Crystal	Symmetry	Case	Method	Result	measured
ordered Sn₀.₅Si₀.₅C	P3m1	-	GW (G0W0 from PBEsol)	computed smallest direct gap 2.733 eV	-
RbNaPb₂Br₆	P4/mmm	-	revPBE+D3(BJ)	electron band mass 0.18 mₑ	-
CoFe	Cmm2	(010)-plane biaxial strain: +4.5%	r2SCAN meta-GGA	net spin moment 2.3 Bohr magnetons per atom	unstrained Fe0.5Co0.5 (Pm-3m): saturation moment per atom = 2.42 μB (magnetization)
Pb4S2SeTe	Pm	-	rev-vdW-DF2	density ρ 7.651 g/cm3; nearest-neighbor distance averaged over all atoms 2.904 Å; b-axis lattice constant 4.349 Å; unit cell dimension c 12.60 Å; interaxial angle β in the conventional cell 90.09 deg	-
Pb₂MgMoO₆	I4/m	(001)-plane biaxial strain: -2%	PET-OMat-S (machine-learned potential)	V/N 13 Å³ per atom	-
Ti₄C₃	R3̄m	(101̄0)-plane biaxial strain: +3%	DFT-LDA	density of states within about 0.2 eV of the Fermi energy 0.719 states/eV per atom	-
spinel ZnRh₂O₄	-	(001)-plane biaxial strain: +2%	HSE06@PBE	computed smallest direct gap 2.602 eV	unstrained ZnRh2O4 (normal spinel, Fd-3m): band gap = 2.1 eV (approximate; ligand-field gap)
Cs₄Mg₃CoF₁₂	R3̄m	-	PBE+U	formation energy per atom -3.3 eV per atom	-
2H-GaSb	-	under an applied pressure of 0.5 GPa	PBE0	computed smallest direct gap 1.064 eV	GaSb (P63mc): band gap = 0.84 eV (nanostructure, monochromated valence EELS onset)
In₂GaYN₄	Pm	-1% [001] uniaxial strain	SevenNet-l3i5 (machine-learned potential)	V/N 15 Å³ per atom	-
alpha-Ga	-	-2% [010] uniaxial strain	DFT-LDA	lowest optical phonon frequency at Γ (imaginary shown as negative) 60.81 cm-1	-
A7 Sb	-	biaxially strained by -3% in the (101̄0) plane, cell otherwise fixed	vdW-DF-C09	computed band gap 0.0 eV	unstrained Sb (amorphous): band gap = 0.1 eV